{"formula": "hexagonal LaCl3", "sg": "P63/m", "xc": "WC", "theoretical energy band gap [eV]": 3.77, "lab value": "optical gap = 6.53 eV (10 K, luminescence excitation spectrum)"}